First-principles data

With DFT-r2SCAN, we obtain for the (100) surface of ThCu2Si2 (space group P4/nmm) (8.2 Å film) an electronic DOS in a window of about ±0.2 eV centered on the Fermi energy of 0.441 states/eV per atom.

Calculations on InAlCdTe4 (space group I-4) with PET-OMat-S+D3(BJ) (machine-learned potential) yield a K0 of 31 GPa.

With PBE0@PBE, we obtain for a (100) slab of Mg5Se2Te3 (space group C2/m) (9.2 Å film) an electron affinity of 3.06 eV.

Calculations on a (110) slab of D03 CoFe3 (space group Fm-3m) (8.0 Å film) with r²SCAN+rVV10 yield a work function Φ of 4.96 eV.

With DFT-PBEsol, we obtain for the (100) surface of CoCuGe2 (space group Pmn21) (5.2 Å film) an E_surf of 1.53 J m-2.

With DFT-PBE, we obtain for a (110) slab of Pb6S5Se (space group P2/m) (3.7 Å film) a calculated minimum vertical band gap of 0.749 eV.

With DFT-PBEsol, we obtain for a (0001) slab of D019 GaFe3 (4.1 Å film) a work function Φ of 4.92 eV.

Calculations on the point defect In(Si) in Si-II (1 in 48) with DFT (LDA) yield an electronic DOS in a window of about ±0.4 eV centered on the Fermi energy of 0.376 states/eV per atom.

Calculations on L10 PtNi (space group P4/mmm) with DFT-PBE yield an electronic DOS in a window of about ±0.2 eV centered on the Fermi energy of 1.446 states/eV per atom, a DOS spin polarization near EF of -55.41 % and a largest local magnetic moment (spin contribution) of 0.747 μ_B. Experimentally, Ni0.5Pt0.5 (alloy, Fm-3m) has an ordered moment of 0.28 μB (for Ni, magnetic diffuse neutron scattering).

Calculations on the point defect C(N) (site 1 of 4) in AlGa3N4 (space group Pm) (25% C) with DFT-PBE yield a cell length a of 5.320 Å, a cell parameter along the b axis of 3.153 Å, a lattice parameter c of 5.667 Å, an average bond length at the dopant site (4 nearest neighbors) of 2.017 Å and a ΔV_atom/V_atom of 3.534 %.

Calculations on a (110) slab of NiW (space group P4/mmm) (7.5 Å film) with AM05 (remark: doubtful: it includes the strain energy of another functional's geometry) yield an E_surf of 3.24 J m-2.

With RPBE+D3, we obtain for SnSSe (space group C2/m) a calculated minimum vertical band gap of 1.118 eV.

Calculations on a (11-20) slab of Al2GaSb3 (space group P3m1) (4.3 Å film) with DFT-r2SCAN yield an electron affinity of 3.67 eV.

With DFT-PBEsol, we obtain for the (111) surface of VIr3 (space group Pm-3m) (6.6 Å film) an electronic DOS in a window of about ±0.2 eV centered on the Fermi energy of 1.013 states/eV per atom.

Calculations on a (100) slab of Co2MoTiSi2 (space group Pmn2_1) (3.6 Å film) with revPBE yield a work function Φ of 4.23 eV.

Calculations on the point defect C(N) in GaInNAs (space group R3m) (25% C) with SCAN yield an electronic DOS in a window of about ±0.4 eV centered on the Fermi energy of 0.214 states/eV per atom.